First-principles data

Crystal, Space group, Case, Method, Remark, Result, observed
CdSn5Se6, Cmm2, -, PET-MAD-S 1.6 (machine-learned potential), -, mean atomic volume 28.0 Å3/atom, -
SiGe, Cm, -, GFN1-xTB (tight binding), doubtful: the gap is so narrow that the bands may be inverted, mh* (harmonic average over directions) 0.174 m0, -
ScSbSeTe2, -, freestanding sheet, WC, doubtful, ionisation energy 5.69 eV, -
TaZn2, Fd-3m, -, PBE, -, calculated energy band gap 0.00 eV, -
ZnS, P63mc, -, PET-MAD-S 1.6 (machine-learned potential), -, mean atomic volume 19.6 Å3/atom, "ZnS (10-layer polytype, P63mc): volume = 19.76 Å³/atom (diffraction)"
spinel Co3O4, -, +1.5% (001) biaxial strain, CHGNet 0.3.0 (machine-learned potential), without LO-TO splitting, highest phonon wavenumber at q = 0 (without LO–TO splitting) 444 cm⁻¹, "unstrained Co3O4 (spinel, Fd-3m): highest zone-centre phonon = 691 cm⁻¹ (312 K, A1g, Raman-active modes only)"
HSnPSe3, -, sheet, PBEsol, -, ionisation energy 5.30 eV, -
GaYBN3, P3m1, -, r2SCAN, doubtful, formation energy from the elements -0.48 eV atom⁻¹, -